Calculations on NbReS4 (space group P-1) with r2SCAN+D3(BJ) yield a calculated Eg of 0.00 eV. When NbReS4 (alloy, P-6m2) is measured, the optical gap is 1.03 eV (1 layer, FTIR absorption onset).